Simulation summary

With GGA-PBEsol, we obtain for monoclinic wolframite ScNbO4 ((001) plane strained biaxially by +1%) (remark: without LO-TO splitting) a highest optical phonon frequency at Γ of 796 1/cm.

With GGA-PBEsol, we obtain for YSc2InN4 in P4/mmm (remark: without LO-TO splitting) a highest optical phonon frequency at Γ of 522 1/cm.

Calculations on Al2PAs in No. 26 with GGA-PBEsol (remark: without LO-TO splitting) yield a highest optical phonon frequency at Γ of 421 1/cm.

With rVV10+SOC, we obtain for BaSn2Te3 in No. 164 (remark: without LO-TO splitting) a highest optical phonon frequency at Γ of 125 1/cm.

Calculations on FrInTe2 in P63/mmc with HSE (remark: without LO-TO splitting) yield a highest optical phonon frequency at Γ of 161 1/cm.

Calculations on Ni5Cu in No. 123 (constrained to the Ni5Ag lattice) with r²SCAN (remark: without LO-TO splitting) yield a highest optical phonon frequency at Γ of 247 1/cm.

With SevenNet-0 (machine-learned potential), we obtain for BeCd3Te4 in No. 156 (remark: without LO-TO splitting) a highest optical phonon frequency at Γ of 431 1/cm.

With r²SCAN, we obtain for ZnRhF6 in R-3 (+0.8% biaxial strain in the (0001) plane) (remark: without LO-TO splitting) a highest optical phonon frequency at Γ of 613 1/cm.

Calculations on β-Ga2O3 in No. 12 with GGA-PBEsol (remark: without LO-TO splitting) yield a highest optical phonon frequency at Γ of 734 1/cm. Experimentally, Ga2O3 (C2/m) has a highest zone-centre phonon of 767 cm⁻¹ (at room temperature, by Raman scattering, on a single crystal).

With r²SCAN, we obtain for NaPtAgGe2 in No. 119 (remark: without LO-TO splitting) a highest optical phonon frequency at Γ of 232 1/cm.

Calculations on W2MoSnC4 in No. 156 with PET-OMat-S (machine-learned potential) (remark: without LO-TO splitting) yield a highest optical phonon frequency at Γ of 666 1/cm.

Calculations on In2SnTeO8 in No. 65 with r²SCAN (remark: without LO-TO splitting) yield a highest optical phonon frequency at Γ of 760 1/cm.

With HSEsol, we obtain for Hf2Mo3Pt in No. 166 (remark: without LO-TO splitting) a highest optical phonon frequency at Γ of 301 1/cm.

With HSE, we obtain for TiNiP in No. 194 (remark: without LO-TO splitting) a highest optical phonon frequency at Γ of 476 1/cm.

Calculations on V5Pd in No. 65 (-0.75% [001] uniaxial strain) with HSE (remark: without LO-TO splitting) yield a highest optical phonon frequency at Γ of 306 1/cm.

With r2SCAN+rVV10, we obtain for Ca2PbCl6 in C2/m (remark: without LO-TO splitting) a highest optical phonon frequency at Γ of 234 1/cm.